Simulation summary

At the PET-OMat-S (machine-learned potential) level, ordered Al0.875In0.125N in #156 shows a ΔE_mix vs. P63mc InN and P63mc AlN of 36.29 meV/atom.

Measurements on NaO6ScSi2 (C2/c) find a volume of 11.38 Å³/atom (diffraction). According to DFT-PBEsol, NaO6ScSi2 pyroxene has an average volume per atom of 11.4 Å³ per atom.

Experiment gives CdTe (F-43m) an electron affinity of 4.28 eV (p-type). At the DFT-PBE level, the (110) face of zincblende cadmium telluride (4.6 Å film) shows an electron affinity of 3.31 eV.

According to DFT-PBE, AlInN4ScY in #25 has a formation energy of -0.94 eV per atom.

According to r²SCAN+D3(BJ), the (110) face of BeP2Sn in #122 (5.7 Å film) has an ionization potential of 5.50 eV.

Experimentally, Li4GeO4 (Cmcm) has a = 7.772 Å (polycrystal, powder X-ray Rietveld refinement, on the paper's own axes). At the DFT-PBE level, Li4GeO4 (lithium orthogermanate) in #63 shows a cell parameter a of 7.857 angstrom, a b-axis lattice constant of 7.397 angstrom, a c-axis lattice parameter of 6.111 angstrom, a mass density of 3.074 g/cm3, an average nearest-neighbor distance of 1.862 angstrom and a mean O–neighbor distance (5 nearest neighbors) of 1.951 angstrom.

At the rev-vdW-DF2 level, a sheet of MnNiSe2 in R3m (1 layer) (remark: doubtful) shows a work function Φ of 4.65 eV.

According to HSE06@PBE, ordered In1.5Ga0.5O3 in #146 has a calculated max. energy gap near E_F of 2.599 eV and a calculated energy separation between the highest filled and lowest empty states of 2.599 eV.